DFT results

Calculations on ordered W0.5Mo0.5S2 (R3m) (+3% uniaxial strain parallel to [11-20]) with PBE+D3(BJ) yield an a of 3.162 Å, a unit cell dimension c of 35.85 Å, a mass per unit volume of 6.435 g/cm³, a mean nearest-neighbor separation of 2.395 Å, a shortest S–neighbor distance in the first coordination shell of 2.391 Å and a maximum distance from S to its first-shell neighbors of 2.423 Å.

With r²SCAN, we obtain for stannite HgCu2GeS4 (+0.75% equibiaxial strain in (001)) an a of 5.548 Å, a unit cell dimension c of 10.39 Å, a mass per unit volume of 5.489 g/cm³, a mean nearest-neighbor separation of 2.308 Å, a shortest Hg–neighbor distance in the first coordination shell of 2.576 Å and a maximum distance from Hg to its first-shell neighbors of 2.576 Å. Experiment gives unstrained HgCu2GeS4 (stannite, I-42m) a density of 5.53 g/cm³ (300 K, X-ray). Experiment gives unstrained HgCu2GeS4 (I-42m) a = 5.49 Å.

With r²SCAN, we obtain for ordered W0.25Mo0.75N (P2/m) an a of 4.925 Å, a cell parameter along the b axis of 2.847 Å, a unit cell dimension c of 5.696 Å, a mass per unit volume of 10.97 g/cm³, a mean nearest-neighbor separation of 2.166 Å and a conventional-cell β of 90.02 deg.

Calculations on hexagonal close-packed Zn (under 5 GPa pressure) with r²SCAN yield an a of 2.569 Å, a unit cell dimension c of 4.822 Å, a mass per unit volume of 7.879 g/cm³, a mean nearest-neighbor separation of 2.569 Å, a shortest Zn–neighbor distance in the first coordination shell of 2.569 Å and a maximum distance from Zn to its first-shell neighbors of 2.569 Å. As measured, Zn (distorted hcp, P63/mmc) at ambient pressure has a density of 7.14 g/cm³ (298 K). As measured, Zn (hcp, P63/mmc) at ambient pressure has a = 2.66, c = 4.96 Å.

With GGA-PBEsol, we obtain for ordered AlAs0.5Sb0.5 (P3m1) an a of 4.177 Å, a unit cell dimension c of 6.889 Å, a mass per unit volume of 3.999 g/cm³ and a mean nearest-neighbor separation of 2.521 Å.

With PBE+U, we obtain for In2Gd3As4 (Pnnm) an a of 5.934 Å, a cell parameter along the b axis of 20.02 Å and a unit cell dimension c of 4.116 Å.

Calculations on Si5C4Ge (Cm) (+2.4% biaxial strain in the (001) plane) with GGA-PBEsol yield an a of 11.05 Å, a cell parameter along the b axis of 3.233 Å, a unit cell dimension c of 8.025 Å, a mass per unit volume of 3.511 g/cm³, a mean nearest-neighbor separation of 1.960 Å and a shortest Ge–neighbor distance in the first coordination shell of 2.302 Å.

With r²SCAN, we obtain for WTaC2 (Pmm2) an a of 2.857 Å, a cell parameter along the b axis of 2.979 Å, a unit cell dimension c of 5.160 Å, a mass per unit volume of 14.70 g/cm³ and a mean nearest-neighbor separation of 2.216 Å.

Calculations on InAlNSb (R3m) (+2% biaxial strain in the (0001) plane) with LDA yield an a of 3.920 Å, a unit cell dimension c of 19.30 Å, a mass per unit volume of 5.382 g/cm³, a mean nearest-neighbor separation of 2.152 Å, a shortest N–neighbor distance in the first coordination shell of 1.849 Å and a maximum distance from N to its first-shell neighbors of 1.849 Å.

Calculations on Nb2O5 (Cmmm) with GGA-PBEsol yield an a of 3.826 Å, a cell parameter along the b axis of 13.03 Å, a unit cell dimension c of 3.852 Å, a mass per unit volume of 4.598 g/cm³, a mean nearest-neighbor separation of 1.929 Å and a minimum nearest-neighbour distance for Nb of 1.897 Å. Experiment gives Nb2O5 (phase not stated) a density of 4.7 g/cm³.

With PBE+D3(BJ), we obtain for MoReS4 (P-6m2) (at 2 GPa) an a of 3.114 Å, a unit cell dimension c of 11.72 Å, a mass per unit volume of 6.926 g/cm³, a mean nearest-neighbor separation of 2.392 Å, a shortest Re–neighbor distance in the first coordination shell of 2.393 Å and a maximum distance from Re to its first-shell neighbors of 2.393 Å.

Calculations on La2TiFeO6 (R-3) (+2% biaxial strain in the (0001) plane) with GGA-PBEsol yield an a of 5.711 Å, a unit cell dimension c of 12.99 Å, a mass per unit volume of 6.481 g/cm³, a mean nearest-neighbor separation of 2.068 Å, a shortest Ti–neighbor distance in the first coordination shell of 1.970 Å and a maximum distance from Ti to its first-shell neighbors of 1.970 Å.

With GGA-PBEsol, we obtain for Al2Ga4P3As3 (Pm) an a of 6.800 Å, a cell parameter along the b axis of 3.928 Å, a unit cell dimension c of 9.627 Å, a mass per unit volume of 4.200 g/cm³, a mean nearest-neighbor separation of 2.380 Å and a conventional-cell β of 90.02 deg.

With GGA-PBEsol, we obtain for half-Heusler NiScSb (F-43m) an a of 6.031 Å, a mass per unit volume of 6.824 g/cm³ and a mean nearest-neighbor separation of 2.612 Å. When it is measured, a = 6.07 Å (X-ray diffraction).

Calculations on ZrHf3C2N2 (C2/m) with GGA-PBE yield an a of 10.81 Å, a cell parameter along the b axis of 3.261 Å, a unit cell dimension c of 5.644 Å, a mass per unit volume of 11.51 g/cm³, a mean nearest-neighbor separation of 2.282 Å and a conventional-cell β of 100.0 deg.

Calculations on PbAu4GeP4 (Amm2) with GGA-PBE yield an a of 11.23 Å, a cell parameter along the b axis of 3.256 Å, a unit cell dimension c of 11.47 Å, a mass per unit volume of 9.435 g/cm³ and a mean nearest-neighbor separation of 2.380 Å.

Calculations on HgNdMgNa (F-43m) with GGA-PBEsol (remark: not the ground state) yield an a of 7.476 Å, a mass per unit volume of 6.233 g/cm³ and a mean nearest-neighbor separation of 3.237 Å.

Calculations on HfZrO4 (P21) with GGA-PBE yield an a of 5.165 Å, a cell parameter along the b axis of 5.218 Å, a unit cell dimension c of 5.351 Å, a mass per unit volume of 7.795 g/cm³, a mean nearest-neighbor separation of 2.088 Å and a conventional-cell β of 99.66 deg.

Calculations on Al3CuPd3Pt (P4mm) with r²SCAN yield an a of 3.026 Å, a unit cell dimension c of 12.20 Å, a mass per unit volume of 9.792 g/cm³, a mean nearest-neighbor separation of 2.603 Å, a shortest Pt–neighbor distance in the first coordination shell of 2.572 Å and a maximum distance from Pt to its first-shell neighbors of 3.096 Å.

With PBE+U, we obtain for NiCs6O4 (P6_3mc) an a of 10.39 Å and a unit cell dimension c of 7.003 Å.

With GGA-PBEsol, we obtain for ordered Sn0.5Ge0.4Si0.1 (R3m) an a of 4.302 Å, a unit cell dimension c of 53.05 Å, a mass per unit volume of 5.344 g/cm³ and a mean nearest-neighbor separation of 2.582 Å.

With GGA-PBEsol, we obtain for W5Nb (Cmmm) (under 12 GPa pressure) an a of 3.128 Å, a cell parameter along the b axis of 4.425 Å, a unit cell dimension c of 13.31 Å, a mass per unit volume of 18.25 g/cm³, a mean nearest-neighbor separation of 2.694 Å and a shortest W–neighbor distance in the first coordination shell of 2.690 Å.

With GGA-PBE, we obtain for Mn3VO8 (Pmmm) (+1% equibiaxial strain in (010)) an a of 2.890 Å, a cell parameter along the b axis of 6.291 Å, a unit cell dimension c of 6.417 Å, a mass per unit volume of 4.893 g/cm³, a mean nearest-neighbor separation of 1.906 Å and a shortest O–neighbor distance in the first coordination shell of 1.897 Å.

With GGA-PBE, we obtain for cubic HfSrO3 (under 2 GPa pressure) an a of 4.122 Å, a mass per unit volume of 7.447 g/cm³, a mean nearest-neighbor separation of 2.232 Å, a shortest Hf–neighbor distance in the first coordination shell of 2.061 Å, a maximum distance from Hf to its first-shell neighbors of 2.061 Å and a relative volume variation of -1.188 %. Experiment gives HfSrO3 (E2_1 (perovskite type), Pm-3m) at ambient pressure a = 4.08 Å (listed as cubic, diffraction). Experiment gives HfSrO3 (perovskite) at ambient pressure a density of 7.74 g/cm³ (from unit-cell volume).